[HSE06@PBE] GaAl₅As₆ in Pmm2, +3% biaxial strain parallel to (001), zero out-of-plane strain: calculated Eg^dir = 1.596 eV
[LDA] TiGe₂O₆ in C222: calculated Eg^dir = 4.208 eV
[HSE06@PBE] InGaAl₂N₄ in Cm: calculated Eg^dir = 3.085 eV
[GW (G0W0@PBE)] rutile SnO₂ in P4₂/mnm, +2.4% biaxial strain parallel to (110), zero out-of-plane strain: calculated Eg^dir = 1.500 eV; vs experiment: unstrained SnO2 (rutile, P42/mnm): band gap = 3.62 eV (298 K)
[GLLB-SC] SnPtS₄, sheet, uniaxial Δa/a0 = +2%, with a the shortest lattice vector: calculated Eg^dir = 2.551 eV
[HSE06@PBE] BaSrZr₂O₆ in Amm2: calculated Eg^dir = 5.430 eV
[HSE06@PBE] PbGeO3 in R32: calculated Eg^dir = 2.027 eV
[PBE+D3(BJ)] BC₂P in P222₁, [100] axis strained uniaxially by -3.6%: calculated Eg^dir = 0.771 eV
[PBEsol] NaBiO₂ in R3̄m: calculated Eg^dir = 1.524 eV
[PBEsol] SnGeSi₄N₈ in Pm, biaxial ε∥ = +3%, (001) plane: calculated Eg^dir = 2.679 eV
[PBE+D3(BJ)] LaYGeI₂ in R3m, biaxial ε∥ = +1%, (0001) plane: calculated Eg^dir = 0.478 eV
[PBE] InHgAsS₃ in Cc, biaxial ε∥ = +0.75%, (001) plane: calculated Eg^dir = 0.972 eV
[HSEsol] WS₃ in P4̄2₁m: calculated Eg^dir = 1.894 eV
[PBE+D3(BJ)+SOC] SnS₂ in I4̄2d: calculated Eg^dir = 1.631 eV; vs experiment: SnS2 (CdI2 type, P-3m1): smallest direct gap = 2.88 eV (single crystal, forbidden direct transitions, optical absorption)
[GW (G0W0@PBE)] tetragonal perovskite BaTiO₃, biaxial ε∥ = -0.5%, (100) plane: calculated Eg^dir = 3.786 eV; vs experiment: unstrained BaTiO3 (tetragonal, P4mm): smallest direct gap = 3.13 eV (single crystal, 298 K, from k^2 extrapolation, optical absorption edge)
[HSE06] Sc₃C₂I in P3̄m1: calculated Eg^dir = 1.447 eV
[LDA] ScInN2 in P4/mmm, +1% uniaxial strain along [110], other dimensions held: calculated Eg^dir = 0.642 eV
[GLLB-SC] SrTiO₂Se in Pmm2, P = 2.5 GPa: calculated Eg^dir = 2.332 eV
[LDA] TaNbO₅ in I4mm: calculated Eg^dir = 1.200 eV
[HSE06@PBE] W2MoO9 in Cmmm, -1.5% biaxial strain in the (001) plane: calculated Eg^dir = 2.696 eV
[GLLB-SC] MgCdSTe in R3m, -0.5% biaxial strain in the (11-20) plane: calculated Eg^dir = 2.020 eV
[HSE06@PBE] GaN in P6₃/mmc: calculated Eg^dir = 2.810 eV; vs experiment: GaN (P63mc): band gap = 3.34 eV
[HSE06@PBE] orthorhombic LaTaO₄: calculated Eg^dir = 5.474 eV
[PBE0] Pb4CdSnTe6 in P-3m1: calculated Eg^dir = 1.596 eV
[HSE06@PBE] cubic Na₃SbSe₄ in I4̄3m: calculated Eg^dir = 1.997 eV
[HSE06@PBE] Na3As-type K₃As: calculated Eg^dir = 0.685 eV
[LDA] GaAlBAs₃ in P3m1, +1.6% biaxial strain parallel to (0001), zero out-of-plane strain: calculated Eg^dir = 0.224 eV
[PBE] Y₂GeSiO₇ in Cm: calculated Eg^dir = 4.573 eV
[PBE+D3(BJ)] Al₈Se₇S in P3m1: calculated Eg^dir = 2.076 eV
[PBE] Ba2AlTaO6 in P4/mmm, on the lattice of Ba2FeTaO6: calculated Eg^dir = 1.636 eV
[PBE] InAlAsSb in R3m, biaxial ε∥ = -2.4%, (0001) plane (remark: doubtful: the gap is so narrow that the bands may be crossed or inverted): calculated Eg^dir = 0.029 eV
[PBE] hexagonal La₂O₃: calculated Eg^dir = 3.986 eV; vs experiment: La2O3 (C-form, Ia-3): optical gap = 5.6 eV (film, onset of strong absorption, UV absorption edge)